{"formula": "PtFe", "sg": "Pm-3m", "xc": "SevenNet-l3i5 (machine-learned potential)", "remark": "not the ground state", "enthalpy of formation [eV/atom]": -0.17, "measured": "PtFe (P4/mmm): formation enthalpy -45.9 kJ/mol (give or take 0.02)"}